ordered CdSe0.2Te0.8 [R3m]; PET-OMat-S (machine-learned potential); volume 35.0 Å³/atom
MnSe [P63/mmc]; DFT-PBE (remark: not the ground state); magnetic moment 1.60 μB/atom
GeSiO4 [Cmmm], on the lattice of TiSiO4; DFT-PBEsol; computed smallest direct gap 2.460 eV
VNbO4 [Cmmm], -4.5% uniaxial strain along [100]; DFT-PBEsol; magnetic moment 0.32 μB/atom
TlCl [Fm-3m], +1.5% shear strain between [110] and [001]; HSE06@PBE; computed smallest direct gap 3.234 eV [observed: unstrained TlCl (Pm-3m): smallest direct gap = 3.42 eV]
BeCoCrO4 [Pnma]; PBE+U; lattice constant a 9.821 Å; lattice constant b 5.648 Å; lattice constant c 4.512 Å
Ti4SiAl3 [Cmmm]; DFT-PBEsol; computed band gap 0.00 eV
bcc Fe [Im-3m]; optB86b-vdW; bulk modulus 204 GPa [observed: bulk modulus = 168.3 GPa (300 K)]
AlB2P3 [Cmcm]; rev-vdW-DF2; volume 17.9 Å³/atom
HAsSe3 [R-3], on the lattice of HAsS3; PBE+D3; density of states within about 0.2 eV of the Fermi level 0.441 states/eV per atom
B1 ZnO, +1% uniaxial strain along [110]; rigid-ion Morse (force field); volume 9.1 Å³/atom [observed: unstrained ZnO (P63mc): volume = 11.90 Å³/atom (293 K, diffraction)]
La4CdOS6 [P63mc]; DFT (r2SCAN); shear modulus (Hill average) 31.36 GPa; Young's modulus (Hill average) 82.38 GPa; elastic constant C11 116.4 GPa; elastic constant C12 56.75 GPa; elastic constant C13 45.91 GPa
Al3PAs2 [P3m1], on the lattice of Ga3PAs2; DFT-PBEsol; shear modulus (Hill average) 41.59 GPa; Young's modulus (Hill average) 106.5 GPa; elastic constant C11 144.4 GPa; elastic constant C12 53.08 GPa; elastic constant C13 44.09 GPa
Ge2Au2Te5 [P3m1], P3m1 order with 43% unlike pairs; DFT-PBE; density of states within about 0.4 eV of the Fermi level 0.460 states/eV per atom
W2Mo2S5Se3, 2D sheet; DFT-PBE (remark: doubtful); ionization potential 5.44 eV
B1 LiH; DFT-PBEsol; volume 7.9 Å³/atom [observed: volume = 8.45 Å³/atom (diffraction)]